DFT results

Ga2 Pa1 Rh1 (Cmcm) by DFT (PBEsol) → phonon-limited resistivity at 300 K 51 μΩ cm
Ga3 La1 Rh1 (Cmcm) by DFT (PBEsol) → phonon-limited resistivity at 300 K 37 μΩ cm
La2 P2 Pd1 Pt1 (P$\bar{6}$m2) by DFT (PBEsol) → phonon-limited resistivity at 300 K 50 μΩ cm
Ga1 In1 Yb1 (P6$_3$mc) by DFT (r2SCAN) → phonon-limited resistivity at 300 K 20 μΩ cm
Au2 Cd1 (Immm) by DFT (r2SCAN) → phonon-limited resistivity at 300 K 7 μΩ cm
C2 Ga1 Nb4 Zn1 (P$\bar{6}$m2) by DFT (r2SCAN) → phonon-limited resistivity at 300 K 43 μΩ cm
rock-salt scandium phosphide (Fm$\bar{3}$m) by DFT (r2SCAN) → phonon-limited resistivity at 300 K 16 μΩ cm
B6 Cr2 Th1 (Immm) by DFT (r2SCAN) → phonon-limited resistivity at 300 K 17 μΩ cm
Zr2CSe MAX phase (P63/mmc) by DFT (PBEsol) → phonon-limited resistivity at 300 K 14 μΩ cm; vs experiment: resistivity 157 μΩ cm (211 MAX phase, hexagonal, ceramic, 98.3% dense, 293.15 K, four-probe)
B1 Be1 Nb1 (P6$_3$/mmc) by DFT (PBEsol) → phonon-limited resistivity at 300 K 10 μΩ cm
Ir3 Pa1 (Pm$\bar{3}$m) by DFT (r2SCAN) → phonon-limited resistivity at 300 K 6 μΩ cm
Al1 B10 Mg2 Ti2 (P6/mmm) by DFT (r2SCAN) → phonon-limited resistivity at 300 K 7 μΩ cm
HfTiMoB2 (Amm2) by DFT (PBEsol) → phonon-limited resistivity at 300 K 16 μΩ cm
Ca2 Pd1 Pt1 (Fm$\bar{3}$m) by DFT (PBEsol) → phonon-limited resistivity at 300 K 10 μΩ cm
H2 Li1 Pt1 (R$\bar{3}$m) by DFT (PBEsol) → phonon-limited resistivity at 300 K 5 μΩ cm
Hg3 Yb1 (P6$_3$/mmc) by DFT (PBEsol) → phonon-limited resistivity at 300 K 17 μΩ cm
La2 Li1 Sn4 (Amm2) by DFT (r2SCAN) → phonon-limited resistivity at 300 K 38 μΩ cm
LaPdSb2 (P4/nmm) by DFT (r2SCAN) → phonon-limited resistivity at 300 K 105 μΩ cm
K3H (P-3m1) by DFT (PBEsol) → phonon-limited resistivity at 300 K 19 μΩ cm
LiRh2Al (Fm-3m) by DFT (r2SCAN) → phonon-limited resistivity at 300 K 5 μΩ cm
NaCl-type tin antimonide by DFT (r2SCAN) → phonon-limited resistivity at 300 K 11 μΩ cm; vs experiment: SnSb (phase not stated): resistivity 28.4 μΩ cm (298 K)
MgPd5Si (P4/mmm) by DFT (r2SCAN) → phonon-limited resistivity at 300 K 8 μΩ cm
Bi1 Ca1 (P6$_3$/mmc) by DFT (PBEsol) → phonon-limited resistivity at 300 K 21 μΩ cm
TiSiAs (P4/nmm) by DFT (r2SCAN) → phonon-limited resistivity at 300 K 22 μΩ cm
Cu3 In1 Pd4 (Im$\bar{3}$m) by DFT (r2SCAN) → phonon-limited resistivity at 300 K 4 μΩ cm
B20 PtAl (P213) by DFT (PBEsol) → phonon-limited resistivity at 300 K 25 μΩ cm; vs experiment: resistivity 51 μΩ cm (cubic chiral B20 (FeSi type), single crystal, 300 K, electrical transport)
Mo1 Tc1 Ti2 (Fm$\bar{3}$m) by DFT (PBEsol) → phonon-limited resistivity at 300 K 15 μΩ cm
As1 Ba1 Pd1 (P6$_3$/mmc) by DFT (r2SCAN) → phonon-limited resistivity at 300 K 34 μΩ cm
Al3 Cu1 La1 (I4mm) by DFT (r2SCAN) → phonon-limited resistivity at 300 K 14 μΩ cm
PaS (Fm-3m) by DFT (PBEsol) → phonon-limited resistivity at 300 K 11 μΩ cm
C1 Ru3 Zr1 (Pm$\bar{3}$m) by DFT (PBEsol) → phonon-limited resistivity at 300 K 10 μΩ cm
hexagonal magnesium diboride by DFT (r2SCAN) → phonon-limited resistivity at 300 K 6 μΩ cm; vs experiment: resistivity 10 μΩ cm (AlB2 type, 300 K, clean sample)